Computed values

δ′-NbN; PBEsol; density of states within about 0.2 eV of the Fermi level: 0.200 states/eV per atom; mean Fermi velocity: 4.800 10⁵ m/s
barium strontium titanium oxide Ba<sub>2</sub>SrTi<sub>3</sub>O<sub>9</sub> (#6); B3LYP; calculated smallest direct gap: 4.218 eV
Hf<sub>3</sub>WGe<sub>3</sub>Si<sub>5</sub> (#3); r2SCAN; energy of formation: -0.32 eV per atom
HgBe3S4 (Cm); SevenNet-0 (machine-learned potential); shear modulus (Hill average): 31.03 GPa; Young's modulus (Hill average): 80.70 GPa
PtS2 (P-3m1), +2% biaxial strain in the (0001) plane; MACE-MPA-0+D3(BJ) (machine-learned potential); energy relative to the unstrained cell: 9.271 meV/atom; mean in-plane stress, positive in tension: 4.121 GPa
yttrium scandium indium nitride YSc<sub>2</sub>InN<sub>4</sub> (#160); PBE; lattice constant a: 3.316 Å; lattice constant c: 32.00 Å; density: 5.717 g/cm³; mean distance to the nearest neighbour: 2.312 Å; shortest distance from N to its first shell of neighbours: 2.266 Å; longest distance from N to its first shell of neighbours: 2.387 Å
ordered MgS<sub>0.1</sub>Se<sub>0.8</sub>Te<sub>0.1</sub> (#8); PBEsol; mean distance from the Mg site to its 4 nearest neighbours: 2.581 Å
Ni2SeS (P-6m2); PBE; mean Fermi velocity: 3.685 10⁵ m/s
copper aluminum chromium sulfide CuAlCr<sub>4</sub>S<sub>8</sub> (#216); PBEsol; net moment: 0.86 μB per atom
In<sub>4</sub>As<sub>3</sub>N (#215); PBE; volume: 26.0 Å³ per atom
tungsten sulfide WS<sub>2</sub>, freestanding sheet; PBEsol; mean in-plane Young's modulus of the sheet: 148.1 N/m
ordered Ba<sub>0.5</sub>Ca<sub>0.5</sub>Mg<sub>2</sub>As<sub>2</sub> (#10); PBEsol; volume: 24.9 Å³ per atom
scandium lead niobium oxide ScPb<sub>2</sub>NbO<sub>6</sub> (#25); mBJ; calculated band gap: 2.78 eV [lab value: ScPb2NbO6 (alloy, Pm-3m): band gap = 3.2 eV (optical absorption edge)]
wurtzite BeSe (#186); MACE-MPA-0 (machine-learned potential); elastic constant C44: 39.12 GPa
Co-Rh compound Co<sub>7</sub>Rh (#38); MACE-MPA-0 (machine-learned potential) (remark: without LO-TO splitting); top optical phonon: 248 cm⁻¹
CdCrBO<sub>4</sub> (#37); r2SCAN; largest spin moment on one atom: 2.840 μB
Ag-Cu-Sn compound Ag<sub>3</sub>Cu<sub>3</sub>Sn<sub>2</sub> (#6); PET-OMat-S (machine-learned potential); volume: 17.0 Å³ per atom
calcium zirconium palladium phosphide CaZrPd<sub>4</sub>P<sub>4</sub> (#12), (100) plane strained biaxially by -0.5%; r2SCAN; density of states within about 0.2 eV of the Fermi level: 0.308 states/eV per atom; energy relative to the unstrained cell: 0.375 meV/atom; mean in-plane stress, positive in tension: -0.690 GPa
iron cobalt nickel oxide FeCo<sub>3</sub>Ni<sub>8</sub>O<sub>16</sub> (#160); r2SCAN; largest spin moment on one atom: 3.900 μB
cadmium magnesium vanadium oxide CdMgV<sub>2</sub>O<sub>7</sub> (#5); AM05; mean electron mass: 2.38 electron masses
PbC5 (P3m1); PET-MAD-S 1.6 (machine-learned potential); elastic constant C11: 527.1 GPa; elastic constant C12: 146.4 GPa; elastic constant C13: -0.94 GPa; elastic constant C33: 159.5 GPa; elastic constant C44: -89.18 GPa
ordered AlP<sub>0.25</sub>As<sub>0.75</sub> (#6); GW (G0W0@PBEsol); calculated smallest direct gap: 2.343 eV
V-Mn-Sn compound V<sub>3</sub>Mn<sub>3</sub>Sn<sub>2</sub> (#6), under uniaxial strain of -2% in the [010] direction; MACE-MPA-0 (machine-learned potential); energy relative to the unstrained cell: 2.857 meV/atom; uniaxial stress, positive in tension: -3.094 GPa
cobalt telluride Co<sub>3</sub>Te<sub>4</sub> (#227); r2SCAN (remark: doubtful); net moment: 0.14 μB per atom
cobalt nickel silicide Co<sub>4</sub>NiSi<sub>10</sub> (#12), under uniaxial strain of -3.6% in the [010] direction; optB88-vdW; density of states within about 0.4 eV of the Fermi level: 0.298 states/eV per atom; energy relative to the unstrained cell: 9.543 meV/atom; uniaxial stress, positive in tension: -6.014 GPa
ReSSe (#187); PBE+D3(BJ); energy of formation: -0.23 eV per atom
Li-Zn compound Li<sub>3</sub>Zn (#225), keeping the Li<sub>3</sub>Au lattice; vdW-DF2; calculated band gap: 0.00 eV
Cr<sub>2</sub>GeO<sub>4</sub>F<sub>2</sub> (#62), keeping the V<sub>2</sub>GeO<sub>4</sub>F<sub>2</sub> lattice; vdW-DF-C09; net moment: 0.67 μB per atom
Mn (#213); r2SCAN; calculated band gap: 0.00 eV [lab value: band gap = 0 eV (a metal, no gap)]
lead tin niobium oxide Pb<sub>2</sub>SnNb<sub>3</sub>O<sub>9</sub> (#164), under uniaxial strain of +1% in the [11-20] direction; PET-OMAD-S (machine-learned potential); energy relative to the unstrained cell: 0.412 meV/atom; uniaxial stress, positive in tension: 1.029 GPa
zincospiroffite (Zn<sub>2</sub>Te<sub>3</sub>O<sub>8</sub>), (001) plane strained biaxially by +1%; PBEsol; volume: 14.7 Å³ per atom [lab value: unstrained Zn2Te3O8 (C2/c): volume = 14.82 Å³/atom (diffraction)]
TiMo<sub>3</sub>S<sub>7</sub>Se (#156); LDA; density of states within about 0.4 eV of the Fermi level: 0.146 states/eV per atom